According to r²SCAN, Se substituting for Ge in chalcopyrite CdGeP2 (I-42d) (1 in 8) has a substitution energy of 2.63 eV.

At the r²SCAN level, the (110) surface of VMo3 (Fm-3m) (8.7 Å film) shows a work function of 4.64 eV.

According to MS0, SrIn2Bi (Pmmn) has a calculated band gap of 0.00 eV.

At the r²SCAN level, β-Ga2Se3 (Cc) shows a lattice constant a of 6.723 Å, a lattice constant b of 11.81 Å, a lattice constant c of 6.693 Å and a β of the conventional cell of 108.6 °. Experimentally, it has a = 6.66 Å (diffraction structure determination, on the paper's own axes).

According to r2SCAN+rVV10, Pt1 S3 Se7 Sn4 (Cm) has an energy of formation of -0.48 eV per atom.

At the r²SCAN level, a (010)-oriented film of BaAg intermetallic (~10 Å thick) shows a work function of 2.49 eV.

According to r2SCAN+rVV10, a Ni_Pd center in La2PdGe2 (lanthanum palladium germanide) (C2/m) (1 of 6 replaced) has a density of states within about 0.4 eV of the Fermi level of 0.564 states/eV per atom.

According to GGA-PBEsol, the (001) facet of V11Co intermetallic (Immm) (d_slab = 18.4 Å) has a density of states within about 0.2 eV of the Fermi level of 1.283 states/eV per atom.

At the r2SCAN+D4 level, As2 Mg4 N1 (Fmmm) shows a calculated band gap of 0.00 eV.

At the LAK level, NaLiRu2O4 (Fdd2) shows a density of states within about 0.4 eV of the Fermi level of 0.457 states/eV per atom.

At the r²SCAN level, the (100) facet of MgBeSn2As4 (magnesium beryllium tin arsenide) (I-4) (d_slab = 11.6 Å) shows a surface energy of 0.83 J/m².

According to HSE06, a Ti_Mg center in bridgmanite (MgSiO3) (Pnma) (1 of 8 replaced) has a substitution energy of 1.66 eV.

According to LAK, the (11-20) H2 Hf1 Te1 surface (R3m) (d_slab = 8.9 Å) (remark: doubtful: it includes the strain energy of another functional's geometry) has a surface energy of 0.45 J/m².

According to r²SCAN, a Pd_Rh center in Ir5Rh intermetallic (Amm2) (1 of 6 replaced) has a density of states within about 0.4 eV of the Fermi level of 1.230 states/eV per atom.

According to v2-sregTM, a neutral O_i center in C1 Hf4 N7 Zr4 (Cm) (cell size N_atoms = 48) has a density of states within about 0.4 eV of the Fermi level of 0.278 states/eV per atom.

At the HSE06 level, a Zr_Co center in CoSn2 intermetallic (I4/mcm) (1 of 8 replaced) shows a density of states within about 0.4 eV of the Fermi level of 0.376 states/eV per atom.